Calculated properties

compound & symmetry & system & lab value & functional & remark & result \\
\hline
Cd$_{2}$Cu$_{2}$PAs & P$\bar{6}$m2 & - & - & DFT-HSE06 & - & calculated band gap 0.0 eV \\
CdNi4Ga3 & R-3m & - & - & DFT-PBEsol & - & calculated band gap 0.0 eV \\
TaNbPdTe6 & Cm & - & - & optB86b-vdW & - & calculated band gap 0.0 eV \\
Rb4OsO4 & C2/m & - & - & TPSS & - & net moment 0.2 μB/atom \\
FeCuSbAsO6 & R3 & - & - & PBEsol+SOC & - & largest spin moment on one atom 1.807 μB; largest orbital moment on one atom, in size 0.083 μB \\
LaYAl$_{2}$O$_{6}$ & Imm2 & at 9 GPa & - & DFT-r2SCAN & - & lattice constant a 5.225 Å; lattice constant b 7.370 Å; lattice constant c 5.256 Å; density 6.199 g/cm³; mean distance to the nearest neighbour 1.957 Å; shortest distance from La to its first shell of neighbours 2.350 Å \\
Hf$_{8}$Ru$_{3}$Pt & P4/mmm & - & - & BLYP & - & density of states within about 0.4 eV of the Fermi level 0.866 states/eV per atom \\
VTe$_{2}$ & P$\bar{6}$m2 & - & - & PBEsol+SOC & - & calculated band gap 0.0 eV \\
BaAl$_{2}$V$_{2}$O$_{8}$ & P$\bar{3}$ & - & - & DFT-PBEsol & - & volume 16 Å³/atom \\
Ag$_{2}$SO$_{3}$ & P2$_{1}$/c & - & volume 14.69 Å³/atom (diffraction) & SevenNet-0 (machine-learned potential) & - & volume 16 Å³/atom \\
FeTi2S4 & Fd-3m & - & - & SevenNet-l3i5 (machine-learned potential) & not the ground state & lowest optical phonon at the zone centre (negative if imaginary) 48.18 cm⁻¹ \\
Pb$_{2}$GeO$_{4}$ & P2$_{1}$/c & - & - & DFT-r2SCAN & - & mean electron mass 0.82 m_e \\